DFT results

According to BLYP, Ba5Ta4O15 [P-3m1] has a calculated direct gap E_g^dir of 3.21 eV.
At the HSEsol level, Sc2Al [P63/mmc] shows a cell parameter a of 4.855 Å and a lattice parameter c of 6.122 Å. When it is measured, a = 4.888, c = 6.166 Å (Ni2In type, powder, X-ray diffraction).
According to optB88-vdW, cubic boron antimonide has an E_f of 0.36 eV atom⁻¹.
At the r2SCAN0 level, boron carbide (B4C) [Cm] shows a static relative permittivity of 7.3. Experimentally, B4C (rhombohedral, R-3m) has a static permittivity of 10.
At the DFT-PBEsol level, Ag2Nb(S2)(P2S6) [Pnma] shows a V/N of 20.6 A^3/atom. Experimentally, Ag2Nb(S2)(P2S6) (Pnma) has a volume of 20.92 Å³/atom (diffraction).
At the r2SCAN+D4 level, Ba3GeS5 [Pnma] shows an E_f of -1.89 eV atom⁻¹.
According to revPBE, Rb3Sb2Br9 [P-3m1] has a V/N of 43.6 A^3/atom. Experimentally, Rb3Sb2Br9 (P-3m1) has a volume of 37.89 Å³/atom (diffraction).
At the PET-OMat (a learned potential that was trained on PBE), at its own relaxed structure and not DFT's level, Sc5Ge3 [P63/mcm] shows a V/N of 20.3 A^3/atom.
According to DFT-r2SCAN, rhombohedral bismuth ferrite has a m_spin(Fe) of 3.75 μB. When it is measured, the ordered moment is 3.75 μB (R3c, for Fe).
According to DFT-r2SCAN, B2 thallium bromide has an E_f of -0.98 eV atom⁻¹. When TlBr (Pm-3m) is measured, the formation enthalpy is -173 kJ/mol (298 K).
According to HSE06 with spin-orbit coupling, RbPb2Br5 [I4/mcm] (on the r2SCAN+rVV10 structure) has a calculated band gap of 3.22 eV. When it is measured, the optical gap is 3.47 eV (polarized optical absorption edge).
According to rev-vdW-DF2, cubic perovskite cesium calcium chloride has an E_f of -2.50 eV atom⁻¹.